Simulation summary

Measurements on TiPbO3 (P4mm) find a volume of 12.68 Å³/atom (298 K, diffraction). We ran DFT (PBE) on TiPbO3 [R3m, rhombohedral] and found that its average volume per atom is 12.9 A^3/atom.
When ZnPbTe2 [P-4m2, tetragonal] is calculated with PET-OMAD-S (machine-learned potential) (remark: doubtful: the cell is unstable against strain in DFT), the elastic modulus C11 is 43.49 GPa, the elastic modulus C12 is 20.66 GPa, the elastic modulus C13 is 32.16 GPa, the elastic modulus C33 is 57.94 GPa and the elastic modulus C44 is -25.88 GPa.
We ran MACE-MPA-0 (machine-learned potential) on Cd2PI [P3m1, trigonal] and found that its softest optical mode frequency at q = 0 (negative if unstable) is 29.10 cm^-1.
When InPbSe2 [P4/mmm] is calculated with MACE-MPA-0 (machine-learned potential) (remark: without LO-TO splitting), the highest phonon wavenumber at q = 0 (without LO–TO splitting) is 103 cm^-1.
Experimentally, ZrO2 (P42/nmc) has a band gap of 5.8 eV (tetragonal). When t-ZrO2 is calculated with GLLB-SC, the theoretical bandgap energy is 7.22 eV.
When an isolated sheet of GaInSe2 is calculated with DFT (PBEsol) (remark: doubtful), the CBM depth below vacuum is 4.20 eV.
When NiFe2B [Pnma, orthorhombic] is calculated with DFT (PBE), the magnetic moment is 1.07 μB/atom.
We ran PET-OMat-S (machine-learned potential) on ZnMgTe2 [P-4m2, tetragonal] and found that its modulus of rigidity (Hill average) is 16.24 GPa, its Young's modulus E in the Hill approximation is 42.69 GPa, its elastic modulus C11 is 63.91 GPa, its elastic modulus C12 is 18.71 GPa, its elastic modulus C13 is 31.45 GPa and its elastic modulus C33 is 54.04 GPa.